DFT results

Q: What does r2SCAN meta-GGA give for YRuVO6 (space group P-1)?
A: The atomic volume is 13 Å³ per atom.

Q: What does r2SCAN meta-GGA give for LaCoHf2N4 (space group P2/c) (no spin)?
A: The atomic volume is 13 Å³ per atom.

Q: What does r2SCAN meta-GGA give for TlBiO4 (space group P21/c)?
A: The atomic volume is 14 Å³ per atom.

Task: estimate the r2SCAN+rVV10 result for Au2MoO4(CO2) (space group I4/mcm).
Answer: atomic volume 15 Å³ per atom

Q: What does HSE06 hybrid DFT give for MgCd2ZnTe4 (space group I-42m)?
A: The atomic volume is 33 Å³ per atom.

Task: estimate the r2SCAN meta-GGA result for zinc-blende AgI.
Answer: atomic volume 36 Å³ per atom
Experiment gives it a volume of 34.31 Å³/atom (diffraction).

Q: What does DFT (PBEsol) give for Nb11B2N5 (space group Pmn21)?
A: The atomic volume is 13 Å³ per atom.

Q: What does r2SCAN+rVV10 give for SnIr2O6 (space group Pmn21)?
A: The atomic volume is 11 Å³ per atom.

Q: What does r2SCAN meta-GGA give for AlRhZrO5 (space group Cc)?
A: The atomic volume is 10 Å³ per atom.

Q: What does r2SCAN meta-GGA give for MgMoO (space group P21/m)?
A: The atomic volume is 11 Å³ per atom.

Q: What does r2SCAN meta-GGA give for Zn3Mo2N4 (space group P3m1)?
A: The atomic volume is 11 Å³ per atom.

Q: What does r2SCAN meta-GGA give for Mg3ZrO5 (space group C2/m)?
A: The atomic volume is 11 Å³ per atom.

Task: estimate the r2SCAN meta-GGA result for LaNi6Si4 (space group P-6m2).
Answer: atomic volume 13 Å³ per atom

Q: What does r2SCAN meta-GGA give for ZrFeSn2 (space group Cmcm)?
A: The atomic volume is 20 Å³ per atom.

Q: What does r2SCAN meta-GGA give for Hf2TiN4 (space group Pbam)?
A: The atomic volume is 11 Å³ per atom.

Q: What does r2SCAN meta-GGA give for Ni2ZrSn (space group Fm-3m)?
A: The atomic volume is 15 Å³ per atom.
Experimentally, it has a volume of 15.45 Å³/atom (diffraction).

Task: estimate the r2SCAN meta-GGA result for MnGaPo2 (space group P-3m1).
Answer: atomic volume 34 Å³ per atom

Q: What does r2SCAN+rVV10 give for GaGeF7 (space group Imma)?
A: The atomic volume is 13 Å³ per atom.

Q: What does r2SCAN+U give for Cu2NiO3 (space group Pmmn)?
A: The atomic volume is 10 Å³ per atom.

Q: What does DFT (PBEsol) give for Nb5Mn4Pd (space group C2/m)?
A: The atomic volume is 14 Å³ per atom.

Q: What does r2SCAN meta-GGA give for Tc5RuSb (space group P21/m)?
A: The atomic volume is 16 Å³ per atom.

Task: estimate the r2SCAN meta-GGA result for SrTiTeO5 (space group Pc).
Answer: atomic volume 13 Å³ per atom

Q: What does r2SCAN+rVV10 give for Cd3In4Se9 (space group C2)?
A: The atomic volume is 28 Å³ per atom.

Task: estimate the r2SCAN meta-GGA result for Sr3WP4 (space group Pnma).
Answer: atomic volume 26 Å³ per atom